First-principles data

La2NiIn5Ga5 (I-4m2, No. 119), (001)-plane biaxial strain: +0.8% | PBE | a-axis length: 4.648 angstrom | lattice parameter c: 28.96 angstrom | ρ: 6.683 g cm⁻³ | average nearest-neighbour interatomic distance: 2.775 angstrom | distance from nickel to the closest atom in its first coordination shell: 2.636 angstrom | largest Ni–ligand distance in the first coordination shell: 2.638 angstrom
theta-TaN, +1.6% strain applied along the [1-100] axis | PBEsol | a-axis length: 2.958 angstrom | lattice parameter c: 2.867 angstrom | ρ: 15.05 g cm⁻³ | average nearest-neighbour interatomic distance: 2.218 angstrom | distance from tantalum to the closest atom in its first coordination shell: 2.218 angstrom | largest Ta–ligand distance in the first coordination shell: 2.234 angstrom; vs measured: unstrained TaN (hexagonal, P-62m): density 14.36 g/cm³ (theoretical density); unstrained TaN (δ, WC type, P-6m2): a = 2.925, c = 2.876 Å (N-deficient, TaN0.80-TaN0.90)
ordered Mg0.6Zn0.4O (R-3m, No. 166), +3% strain applied along the [0001] axis | PBEsol | a-axis length: 2.982 angstrom | lattice parameter c: 37.63 angstrom | ρ: 4.876 g cm⁻³ | average nearest-neighbour interatomic distance: 2.121 angstrom | distance from magnesium to the closest atom in its first coordination shell: 2.111 angstrom | largest Mg–ligand distance in the first coordination shell: 2.127 angstrom
TaNbRu6 (P4/mmm), +0.8% biaxial strain in the (001) plane | LDA | a-axis length: 3.852 angstrom | lattice parameter c: 7.573 angstrom | ρ: 13.01 g cm⁻³ | average nearest-neighbour interatomic distance: 2.701 angstrom | distance from niobium to the closest atom in its first coordination shell: 2.701 angstrom | largest Nb–ligand distance in the first coordination shell: 2.724 angstrom
RbCdCrF6 (Imma, No. 74) | PBE+U | a-axis length: 7.655 angstrom | cell length b: 7.712 angstrom | lattice parameter c: 10.64 angstrom
ordered Mg0.5Zn0.5O (P3m1, No. 156), (0001)-plane biaxial strain: +3.6% | PBE | a-axis length: 3.416 angstrom | lattice parameter c: 9.939 angstrom | ρ: 4.024 g cm⁻³ | average nearest-neighbour interatomic distance: 2.022 angstrom | distance from zinc to the closest atom in its first coordination shell: 2.026 angstrom | largest Zn–ligand distance in the first coordination shell: 2.045 angstrom
BiSbTe3 (Cc, No. 9), under 1 GPa | PBE | a-axis length: 11.42 angstrom | cell length b: 8.004 angstrom | lattice parameter c: 7.779 angstrom | ρ: 6.997 g cm⁻³ | average nearest-neighbour interatomic distance: 2.943 angstrom | distance from bismuth to the closest atom in its first coordination shell: 3.015 angstrom
Sn2Ge2SeS2Te (Pm) | rev-vdW-DF2 | a-axis length: 4.652 angstrom | cell length b: 3.989 angstrom | lattice parameter c: 11.16 angstrom | ρ: 5.238 g cm⁻³ | average nearest-neighbour interatomic distance: 2.593 angstrom | lattice parameter β (conventional cell): 90.08 °
wurtzite InSb, (11-20)-plane biaxial strain: +1% | PBE | a-axis length: 4.708 angstrom | lattice parameter c: 7.777 angstrom | ρ: 5.308 g cm⁻³ | average nearest-neighbour interatomic distance: 2.879 angstrom | distance from antimony to the closest atom in its first coordination shell: 2.879 angstrom | largest Sb–ligand distance in the first coordination shell: 2.900 angstrom; vs measured: InSb (P63mc): a = 4.571, c = 7.522 Å (nanostructure, X-ray diffraction); unstrained InSb (cubic, F-43m): density 5.775 g/cm³ (300 K)
cubic RbPbCl3, under 1 GPa | r2SCAN | a-axis length: 5.578 angstrom | ρ: 3.817 g cm⁻³ | average nearest-neighbour interatomic distance: 3.020 angstrom | distance from chlorine to the closest atom in its first coordination shell: 2.789 angstrom | largest Cl–ligand distance in the first coordination shell: 2.789 angstrom | change in cell volume: -3.654 %
4H-ZnS (P6_3mc, No. 186), (0001)-plane biaxial strain: +2.4% | PBE | a-axis length: 3.941 angstrom | lattice parameter c: 12.42 angstrom | ρ: 3.874 g cm⁻³ | average nearest-neighbour interatomic distance: 2.365 angstrom | distance from zinc to the closest atom in its first coordination shell: 2.363 angstrom | largest Zn–ligand distance in the first coordination shell: 2.394 angstrom; vs measured: unstrained ZnS (4H, P63mc): a = 3.81, c = 12.46 Å; unstrained ZnS (α, P63mc): density 3.98 g/cm³ (300 K)
Mo2N (I41/amd) | PBEsol | a-axis length: 4.216 angstrom | lattice parameter c: 7.958 angstrom | ρ: 9.669 g cm⁻³ | average nearest-neighbour interatomic distance: 2.074 angstrom | distance from molybdenum to the closest atom in its first coordination shell: 2.074 angstrom | largest Mo–ligand distance in the first coordination shell: 2.110 angstrom; vs measured: a = 4.2, c = 8.01 Å (tetragonal), density 9.3 g/cm³ (β, tetragonal)